crystal  symmetry  system  theory  remark  V/N [A^3/atom]  expt.
Ti2CN  Pmm2, orthorhombic  +0.8% [010] uniaxial strain  PET-OMat-S (machine-learned potential)  -  10.3  -
B3AlP2As2  Cm  -  PET-OMat-S (machine-learned potential)  -  14.9  -
CuAu-ordered InAlAs2  -  -  PBEsol+D3  -  24.9  -
zinc-blende mercury oxide  -  -  PBE+D3(BJ)  doubtful  18.3  HgO (Imm2): volume 16.13 Å³/atom (diffraction)